DFT results

Task: estimate the r2SCANh result for monoclinic AgO3Sb [C2/m, no. 12].
Answer: calculated smallest direct band-gap energy Eg,dir 1.56 eV, crystallographic density Dx 6.57 g/cm³ and ΔE vs. competing phases 18 meV/atom
In experiments on AgO3Sb (Fd-3m), the band gap is 2.3 eV (powder, spectroscopic ellipsometry).

Task: estimate the r2SCAN+U result for monoclinic F5NaV [C2/c, no. 15].
Answer: calculated smallest direct band-gap energy Eg,dir 1.62 eV

Task: estimate the r2SCAN+rVV10 result for monoclinic ClCuHgP [P2/m, no. 10].
Answer: calculated smallest direct band-gap energy Eg,dir 0.61 eV

Task: estimate the hybrid DFT (HSE06) result for orthorhombic BCuS2 [C222, no. 21].
Answer: calculated smallest direct band-gap energy Eg,dir 2.83 eV
When BCuS2 (I-42d) is measured, the optical gap is 3.61 eV (at an unstated temperature, by diffuse reflectance, on a powder).